At the HSE06 level, Bi1 I1 O2 Pb1 (Cmmm, no. 65) shows a calculated direct band gap of 3.22 eV and a mass density of 8.37 g cm⁻³.
According to r²SCAN+rVV10, from the optical spectrum, L10 PtZn has a plasma frequency of the Drude term of 7.65 eV.
According to r²SCAN+rVV10, CaZnPCl (P63mc) has a lowest optical phonon frequency ω_opt(Γ) of 41 cm^-1, a highest Γ-point phonon frequency including LO–TO splitting of 372 cm^-1 and an average polar-mode frequency ⟨ω⟩ of 199 cm^-1.
According to r²SCAN+rVV10, γ-TeO2 has a mass density of 5.56 g cm⁻³ and an energy relative to competing phases of 12 meV/atom. Measurements on TeO2 (paratellurite, P41212) find a density of 5.9 g/cm³ (single crystal, 293 K).
At the rev-vdW-DF2 level, Cd2 F2 O1 (C2/c, no. 15) shows a volume of 14.9 Å^3/atom.
According to evGW0, Ba2 Bi1 Nb1 O6 (R-3, no. 148) has a calculated band-gap energy of 3.48 eV. Experimentally, Ba2 Bi1 Nb1 O6 (double perovskite, R-3) has a band gap of 2.8 eV (film, 300 K, UV-vis-NIR absorption).
At the r2SCAN level, La1 O1 S1 (Cmce, no. 64) shows a mass density of 5.29 g cm⁻³, an energy relative to competing phases of -2 meV/atom and a cohesive energy of 6.14 eV/atom.
At the r²SCAN+rVV10 level, Al(SO4)(OH) (C2/c) shows a formation energy per atom of -2.05 eV/atom.